hexagonal AlMnLa3S7 in P63, #173, La-site Y (Y_{La}), 1 in 6 / PET-OMat-S (machine-learned potential) (remark: not the ground state) / substitution energy: 0.50 eV
trigonal TiHf2CN2 in P-3m1, #164, Hf-site Sn (Sn_{Hf}), 1 in 8 / r2SCAN meta-GGA (remark: doubtful) / substitution energy: 6.45 eV
hexagonal AlInSc4 in P-6m2, #187 / DFT (PBEsol) / density of states within about 0.2 eV of the Fermi level: 1.365 states/eV per atom / shear modulus (Hill average): 44.97 GPa / Young's modulus (Hill average): 112.1 GPa / elastic constant C11: 138.0 GPa / elastic constant C12: 63.91 GPa / elastic constant C13: 30.25 GPa
cubic ZnPtHfMg (110) in F-43m, #216, 9.1 Å film / DFT (PBEsol) / surface energy: 1.60 J/m²
monoclinic Ti6C3O2 (110) in C2/m, #12, 4.3 Å film / HSE06 hybrid DFT / work function: 3.12 eV
tetragonal Ir3Fe in P4/mmm, #123, Fe-site Be (Be_{Fe}), 1 in 8 / r2SCAN meta-GGA (remark: doubtful) / substitution energy: 0.35 eV
trigonal TiZr5N6 in P-3m1, #164, neutral N self-interstitial (N_{i}), 36-atom cell / r2SCAN+D3(BJ)-ATM / density of states within about 0.4 eV of the Fermi level: 0.310 states/eV per atom
Sc3InAl4N8 in Pm / DFT (PBEsol) / formation energy: -1.33 eV per atom
hexagonal AlZnHf4N2 (11-20) in P-6m2, #187, 4.8 Å film / AM05 (remark: doubtful: it includes the strain energy of another functional's geometry) / surface energy: 2.27 J/m²
orthorhombic SnAg2Se3 in Cmc21, #36 / DFT (PBEsol) / formation energy: -0.18 eV per atom
NbCuTe2 in P21/m, (010) surface, 5.7 Å film / r2SCAN meta-GGA / electron affinity: 4.31 eV
chalcopyrite zinc silicon arsenide in I-42d, #122, Zn-site Ga (Ga_{Zn}), 1 in 8 / HSE06 hybrid DFT / calculated widest gap near the Fermi level: 1.442 eV / calculated gap between filled and empty levels: 0.000 eV; vs expt.: undoped ZnSiAs2 (I-42d): band gap 1.7 eV
monoclinic Ga6ZnCa2 (110) in C2/m, #12, 20.1 Å film / HSE06 hybrid DFT / work function: 3.25 eV
rhombohedral ZrScN2 in R-3m, #166 / BEEF-vdW / calculated band gap: 0.00 eV
rhombohedral Mo3Zr3N4 in R32, #155, Zr-site Hf (Hf_{Zr}), 1 in 12 / r2SCAN+rVV10+SOC / density of states within about 0.4 eV of the Fermi level: 0.473 states/eV per atom
tetragonal Ba2SO in P-4m2, #115 / AM05 / bulk modulus: 40 GPa